Simulation summary

When CaRh2B2 in Fddd is calculated with HSE06 (remark: doubtful: it includes the strain energy of another functional's geometry), the enthalpy of formation is -0.74 eV/atom.
We ran HSE06 on the (101) surface of MgSc4Ag5 in P4/mmm (9.8 Å film) and found that its electronic density of states near the Fermi level (within about 0.2 eV) is 0.569 states/eV per atom.
We ran LDA on a (11-20)-oriented rhombohedral Ag4Al3 surface in R-3m (5.8 Å film) and found that its workfunction is 4.21 eV.
We ran r2SCAN on cubic Ag12InAu3 in Im-3m and found that its enthalpy of formation is -0.06 eV/atom.
When monoclinic Y5AgS4 in C2/m is calculated with r2SCAN, the S–neighbour distance averaged over the 6 closest atoms is 2.788 Å.
When neutral hydrogen in an interstitial position in tetragonal NaMnBi in P4/nmm (24-atom cell, from the pure elements) is calculated with LDA (remark: doubtful: it includes the strain energy of another functional's geometry), the formation energy E_f is 0.07 eV.
When orthorhombic InFeIr2O7 in Imma is calculated with PBEsol (remark: not the ground state), the electronic density of states near the Fermi level (within about 0.4 eV) is 0.661 states/eV per atom, the spin polarization near the Fermi level is -6.77 %, the frequency of the highest optical mode at Γ in the computed cell is 786.8 cm^-1, the largest on-site spin moment is 3.529 μB and the energy of mixing ΔE_mix (reference states: In2Ir2O7 and Fe2Ir2O7, both in space group Fd-3m) is -9.584 meV per atom.
When the (010) surface of AuZn5 in P21/m (8.0 Å film) is calculated with PBEsol, the workfunction is 3.91 eV.
When a freestanding sheet of rhombohedral Nb2Mo2O11 in R-3m (2 layers) is calculated with rVV10, the energy of cleavage is 0.50 J/m2.
When triclinic Pd8ON15 in P1 (far pair) is calculated with PBEsol, the calculated gap between the highest occupied and lowest unoccupied levels is 0.000 eV.
When a (010)-oriented orthorhombic CaLa2Pt2PdSn3 surface in Amm2 (13.1 Å film) is calculated with r2SCAN, the workfunction is 2.67 eV.
When arsenic replacing tellurium in tetragonal Li8N2Te in I4_1md (1 in 4) is calculated with r2SCAN, the substitution energy is 1.90 eV.
When the (110) surface of Ba2SrMg in P4mm (12.0 Å film) is calculated with BEEF-vdW (remark: doubtful: it includes the strain energy of another functional's geometry), the specific surface energy is 0.38 J/m2.
We ran optB88-vdW on cubic SrPb3 in Pm-3m and found that its average volume per atom is 32.4 Å³/atom. As measured, SrPb3 (P4/mmm) has a volume of 30.84 Å³/atom (diffraction).
We ran HSE12s on a thin (0001)-oriented layer of Ni2Sn3 (about 12 Å thick) and found that its calculated VBM–CBM gap is 0.00 eV.
We ran r2SCAN on the (11-20) surface of MgHgBeS3 in P3m1 (3.9 Å film) and found that its calculated direct band gap is 2.859 eV.